First-principles data

* rhombohedral KIO3: GGA-PBE heat of formation -0.92 eV/atom; vs expt.: KIO3 (P1): formation enthalpy -501.4 kJ/mol, or -1.039 eV/atom (298 K)
* rutile HfO2 (P42/mnm), no spin: GGA-PBE theoretical E_g^dir 3.90 eV; vs expt.: HfO2 (monoclinic, P21/c): smallest direct gap 5.61 eV (powder, 300 K, diffuse reflectance)
* CsZr5As3 (Cmcm, orthorhombic): r²SCAN heat of formation -0.62 eV/atom
* La2BeTiO6 (R-3): HSE magnetic moment 0.00 μB/atom
* Ag2BaSiS4 (I-42m, tetragonal): HSE magnetic moment 0.00 μB/atom
* Fr2SnAs2 (Ibam, orthorhombic): r2SCAN+rVV10 magnetic moment 0.00 μB/atom
* CoMn2O5(OH) (P21, monoclinic): r2SCAN+rVV10 volume 8.1 A^3/atom
* RbLuCdF6 (P-3): HSE theoretical E_g^dir 6.72 eV
* LiGaS2 (Pna21), start: r²SCAN: G0W0 from r2SCAN smallest direct quasiparticle gap from G0W0 on top of r2SCAN 4.95 eV, r2SCAN-based G0W0 direct–fundamental gap difference 0.00 eV; vs expt.: band gap 4.15 eV (orthorhombic Pna21, single crystal, optical absorption)
* RaCeO3 (R-3c): r²SCAN heat of formation -3.37 eV/atom
* NiIn2Se4 (P-3m1): r2SCAN+rVV10 crystal density 5.63 g/cm³
* CdI2 (R-3m, rhombohedral): HSE06+D3 theoretical E_g 3.20 eV; vs expt.: CdI2 (P63mc): band gap 3.2 eV (an indirect gap, at an unstated temperature, by optical absorption, on a single crystal)
* LiAuS (Fddd): r²SCAN crystal density 6.85 g/cm³, energy relative to competing phases -6 meV per atom, cohesive energy per atom 3.48 eV/atom
* BaPb (P212121, orthorhombic): GGA-PBE volume 41.3 A^3/atom
* MgFeOCl3 (P21/m): r2SCAN+U+rVV10 heat of formation -1.74 eV/atom
* Cs3TlTeS (Pmn21, orthorhombic): GGA-PBE crystal density 4.63 g/cm³, energy relative to competing phases -27 meV per atom, cohesive energy per atom 2.50 eV/atom
* HgPt2I6 (P-1, triclinic): HSE theoretical E_g 1.95 eV
* FeHfTa4O13 (Amm2): GGA-PBE magnetic moment 0.00 μB/atom
* YMoO4 (P-1, triclinic): r2SCANh volume 13.0 A^3/atom
* Ba2Pt (R-3m, rhombohedral): GGA-PBE volume 45.8 A^3/atom
* CsRbNiAs2 (Cmcm, orthorhombic): r²SCAN volume 30.2 A^3/atom
* LaFeCoB2 (I-4m2, tetragonal): r²SCAN shear modulus μ 77 GPa, Young's modulus of elasticity 195 GPa
* WFe3Co2Al4 (R-3m, rhombohedral): r²SCAN magnetic moment 0.00 μB/atom
* MgNb2N4 (I41md): r²SCAN heat of formation -1.12 eV/atom